When Ru₂SiGe (Fm3̄m, cubic) (1:1 superlattice) is calculated with LDA, the enthalpy of formation is -0.46 eV atom⁻¹.

We ran BEEF-vdW on the Nb-Pd-Pt compound Nb₂Pd₃Pt₃ (Pmmm, orthorhombic) (1:1 superlattice) (remark: doubtful: it includes the strain energy of another functional's geometry) and found that its enthalpy of formation is -0.51 eV atom⁻¹.

We ran LDA on TlAlPAs (Pmm2, orthorhombic) (remark: doubtful: it includes the strain energy of another functional's geometry) and found that its enthalpy of formation is -0.14 eV atom⁻¹.

When TaAg (Cmme) is calculated with GGA-PBEsol, the enthalpy of formation is 0.11 eV atom⁻¹.

When the zirconium titanium germanide ZrTiGe₂ (Pmma, orthorhombic) is calculated with LAK (remark: doubtful), the enthalpy of formation is -0.42 eV atom⁻¹.

When the Zr-Rh-Fe-Ni compound Zr₈Rh₂FeNi (P42₁2, tetragonal) (2:2 superlattice) is calculated with r²SCAN, the enthalpy of formation is -0.37 eV atom⁻¹.

We ran r²SCAN on Sr₂MnZnO₂S₂ (P3m1, trigonal) and found that its enthalpy of formation is -2.12 eV atom⁻¹.

In experiments on CoSi2 (Fm-3m), the formation enthalpy is -98.7 kJ/mol, or -0.341 eV/atom (powder, 298 K, Knudsen effusion mass spectrometry). When CoSi2 (I4/mcm) is calculated with HSE (remark: doubtful: it includes the strain energy of another functional's geometry), the enthalpy of formation is -0.17 eV atom⁻¹.

We ran MACE-MPA-0 (machine-learned potential) on the Ta-Ni-Rh compound Ta₂NiRh (Pmm2, orthorhombic) (3:3 superlattice) and found that its enthalpy of formation is -0.30 eV atom⁻¹.

We ran HSE on the Zr-Pd-Zn-Ga compound Zr₂Pd₄ZnGa (P3̄m1, trigonal) (1:1 superlattice) (remark: doubtful: it includes the strain energy of another functional's geometry) and found that its enthalpy of formation is -0.84 eV atom⁻¹.

When the cesium scandium cadmium sulfide CsScCdS₃ (Cmcm, orthorhombic) is calculated with AM05 (remark: doubtful: it includes the strain energy of another functional's geometry), the enthalpy of formation is -1.47 eV atom⁻¹.

We ran r²SCAN on SnGeO₄ (I4̄m2, tetragonal) and found that its enthalpy of formation is -1.70 eV atom⁻¹.

When the Mn-Fe-Ga compound Mn₂FeGa (P4/mmm, tetragonal) is calculated with AM05 (remark: doubtful: it includes the strain energy of another functional's geometry), the enthalpy of formation is -0.05 eV atom⁻¹.

We ran rev-vdW-DF2 on Mo3WTe2S2Se4 (Pm) (4 + 4 superlattice) and found that its enthalpy of formation is -0.60 eV atom⁻¹.

When Zr₂Cu₂SiGeP₂ (P2₁/m, monoclinic) (2:2 superlattice) is calculated with PET-OMAD-S (machine-learned potential), the enthalpy of formation is -0.81 eV atom⁻¹.

We ran r2SCAN+D3(BJ) on the gold fluoride AuF₂ (Immm, orthorhombic) and found that its enthalpy of formation is -0.89 eV atom⁻¹.